rSCAN gives In4ZnMgS8 (No. 216) (remark: doubtful: it includes the strain energy of another functional's geometry) a mixing energy relative to MgIn2S4 and ZnIn2S4 in the Fd-3m structure of 2.560 meV per atom.

rev-vdW-DF2 predicts that ordered InAs0.6Sb0.4 (No. 8) has a cell volume per atom of 32.3 Å^3/atom.

PBE+D3(BJ) gives Ta2PdSe6 (C2/m) a unit-cell parameter a of 12.29 angstrom, a cell length b of 3.356 angstrom, a unit-cell edge length c of 10.34 angstrom, a crystallographic density D_x of 8.138 g cm⁻³, an average nearest-neighbor distance ⟨d_NN⟩ of 2.532 angstrom and a lattice parameter β (conventional cell) of 115.7 °. In the lab, it shows a = 12.418, b = 3.369, c = 10.395 Å (layered monoclinic, single crystal, 100 K, synchrotron single-crystal XRD, on the paper's own axes).

PBE predicts that the CuPt-ordered In0.5Al0.5P (11-20) surface (film 8.1 angstroms in thickness) has an ionization energy of 5.53 eV.